First-principles data

r2SCAN gives C2TaZr [P4/mmm] a resistivity from phonons at 300 K (in the basal plane) of 22.86 μΩ cm, a resistivity from phonons at 300 K (along c) of 16.63 μΩ cm, an electron-phonon coupling constant λ of 0.722 and an electrons' mean free path at 300 K of 5.446 nm.
PBEsol gives half-Heusler titanium cobalt antimonide [F-43m] a computed smallest direct gap of 1.800 eV.
PET-OMAD-S (machine-learned potential) gives hcp magnesium metal [P63/mmc] (8 GPa) a volume of 19 Å³/atom. As measured, Mg (P63/mmc) at ambient pressure has a volume of 23.24 Å³/atom (diffraction).
LDA predicts that SiC [P-6m2] (remark: doubtful: it includes the strain energy of another functional's geometry) has an energy relative to the zinc blende structure of 1275 meV/atom.
PBE+D3 predicts that Be2Ge [Fm-3m] has a density of states within about 0.2 eV of the Fermi level of 0.079 states/eV per atom.
PET-OMAD-S (machine-learned potential) predicts that AsIn3PSb [Imm2] (remark: without LO-TO splitting) has a highest zone-center phonon frequency of 286 cm-1.
PBEsol gives CN2Ta2V [Amm2] a bulk modulus of 311 GPa.
LDA gives C2SiTi [P-4m2] ((110) plane strained biaxially by -3%) an energy relative to the unstrained cell of 16.36 meV/atom and a mean in-plane stress, positive in tension of -7.906 GPa.